Computed values

| formula | space group | system | functional | remark | result | observed |
|---|---|---|---|---|---|---|
| Sc₂Al₃SiGe | P1̄ | P-1 order with 100% unlike pairs | LDA | - | density of states within about 0.4 eV of the Fermi energy 0.311 states/eV per atom | - |
| C₁₂H₁₆CdN₂S₈ | C2/m | +1.6% biaxial strain in the (010) plane | r2SCAN+D3(BJ) | - | calculated electronic band gap 1.6 eV | - |
| IrAsTe | Pca2₁ | -2.25% uniaxial strain along [010], other dimensions held | TASK | - | reciprocal of the direction-averaged inverse hole effective mass 0.315 mₑ; median of the energy distribution of optical transitions 4.330 eV | - |
| C₁₄H₁₂F₁₂I₂N₂ | P1̄ | at 4 GPa | HISS | doubtful | reciprocal of the direction-averaged inverse hole effective mass 3.420 mₑ | - |
| YPt₃Ge | P4mm | - | optB88-vdW | - | formation energy -0.9 eV per atom | - |
| CuTaNbSb3 | I212121 | - | LDA | - | density of states within about 0.4 eV of the Fermi energy 0.562 states/eV per atom | - |
| Sb2GaP3 | Immm | - | PBEsol | - | density of states within about 0.2 eV of the Fermi energy 0.405 states/eV per atom | - |
| Ba2ZrSnO6 | P4/mmm | - | PET-MAD-S 1.6+D3(BJ) (machine-learned potential) | - | arithmetic mean of the Voigt and Reuss shear moduli 103.7 GPa; Young's modulus (Voigt–Reuss–Hill average) 254.8 GPa; C11 311.0 GPa; C12 75.74 GPa; C13 78.85 GPa; C33 319.7 GPa | - |
| La₄PdO₇ | C2/m | +0.5% uniaxial strain along [001] | HSE06 | - | length of lattice vector a 13.36 angstrom; lattice constant b 4.042 angstrom; unit cell dimension c 9.397 angstrom; crystallographic density Dx 6.951 g cm⁻³; average nearest-neighbor distance 2.231 angstrom; minimum distance from Pd to its nearest neighbors 2.021 angstrom | La4PdO7 (C2/m): a = 13.469, b = 4.026, c = 9.448 Å (diffraction, on the paper's own axes) |
| SeO2 | P42/mbc | -3.6% uniaxial strain along [100], other dimensions held | r2SCAN+D3(BJ) | - | lowest photon energy hν with α ≥ 10 μm⁻¹ 4.350 eV; reflectance at 589 nm 13.76 %; 589 nm refractive index 2.179; k (589 nm) 0.000; 193 nm refractive index 2.015; k (193 nm) 1.299 | unstrained SeO2 (P42/mbc): refractive index 1.76 (at 589 nm) |
| SrLaAgSe₃ | C2/m | -1.5% biaxial strain in the (010) plane | PET-OMAD-S (machine-learned potential) | - | V/N 27 Å^3/atom | - |
| CaMg₂AsSb | P3m1 | - | PBEsol | - | C33 77.36 GPa; C44 35.53 GPa; polycrystalline Poisson's ratio ν (Hill average) 0.228; isotropic aggregate VP 4.882 km/s; polycrystalline shear wave velocity 2.898 km/s; Debye temperature ΘD from the average sound velocity 325.2 K | - |
| PbHgTe₂ | P4/mmm | - | PBEsol | - | V/N 29 Å^3/atom | - |
| C₇H₃F₂Bi | P2₁/m | - | r2SCAN+D3(BJ) | - | crystallographic density Dx 3.197 g cm⁻³; average nearest-neighbor distance 1.298 angstrom; length of lattice vector a 3.499 angstrom; lattice constant b 7.535 angstrom; unit cell dimension c 13.20 angstrom; lattice parameter β (conventional cell) 94.02 deg | - |
| Co7Ni | Fm-3m | - | revTPSS | - | density of states within about 0.2 eV of the Fermi energy 1.094 states/eV per atom; spin polarization near EF -77.22 %; largest local magnetic moment (spin contribution) 1.717 μ_B | - |
| TiWNi2Si4 | P2/m | - | PBEsol | - | formation energy -0.4 eV per atom | - |
| orthorhombic Cu₃Ge | - | +1% biaxial strain in the (001) plane | PET-MAD-S 1.6 (machine-learned potential) | - | V/N 12 Å^3/atom | - |
| VTaCTe₂ | P3m1 | - | rVV10 | without LO-TO splitting | maximum zone-center phonon frequency (no LO-TO splitting) 524 cm^-1 | - |
| LiAuCl₂ | R3̄m | - | r2SCAN+D3(BJ) | doubtful | reciprocal of the direction-averaged inverse hole effective mass 2.409 mₑ | - |
| ScSb₃Se₆ | R3̄m | +0.5% biaxial strain in the (0001) plane | r2SCAN+rVV10 | - | strain-induced change in total energy 0.404 meV/atom; average in-plane stress (tensile positive) 0.520 GPa | - |
| MnFe₂Al | P4/mmm | - | PET-OMat-S (machine-learned potential) | - | arithmetic mean of the Voigt and Reuss shear moduli 61.92 GPa; Young's modulus (Voigt–Reuss–Hill average) 154.4 GPa; C11 143.9 GPa; C12 119.4 GPa; C13 70.47 GPa; C33 125.9 GPa | - |
| Nd₂CuO₄ | I4/mmm | at 6 GPa | PBEsol+DMFT | - | largest lasting magnetic moment of any d shell in the paramagnetic regime 0.172 μ_B; maximum instantaneous local moment of a d shell 0.766 μ_B; quasi-particle mass in units of the bare band mass 1.679 | - |
| Cu₅Hg | Cmmm | - | r²SCAN | - | V/N 13 Å^3/atom | - |
| Cd4OS3 | Pmn21 | +1.5% uniaxial strain along [100] | PBEsol | - | V/N 22 Å^3/atom | - |
| WC-type NbN | - | +2.25% shear strain between [1-100] and [0001] | MS2 | - | calculated electronic band gap 0.0 eV | unstrained NbN (Fm-3m): band gap 0 eV (a metal, no gap) |
| Mn2Ti3AlS8 | R-3m | - | PET-OMat-S (machine-learned potential) | without LO-TO splitting | maximum zone-center phonon frequency (no LO-TO splitting) 375 cm^-1 | - |
| Sc₂AuIn | P4/mmm | - | mBEEF | - | V/N 21 Å^3/atom | - |
| Fe5Pb | P4/mmm | spins alternating (110) planes | r²SCAN | - | calculated electronic band gap 0.0 eV | - |
| α-Li₃N | - | +1% biaxial strain in the (0001) plane | PBEsol | doubtful: two programs disagree under PBEsol | wavenumber of the lowest-lying optical phonon at the Brillouin zone centre (negative if imaginary) -63.99 cm^-1 | - |
| fergusonite LaNbO₄ | C2/c | +2.25% shear strain between [100] and [010] | PBEsol | - | strain-induced change in total energy 0.987 meV/atom; tangential stress 1.029 GPa | - |
| HfNb₂Ga₄ | Immm | - | PBEsol | - | formation energy -0.4 eV per atom | - |
| Pb₄GaTaO₈ | Cmmm | - | mBJ | - | calculated minimum direct band gap 2.724 eV | - |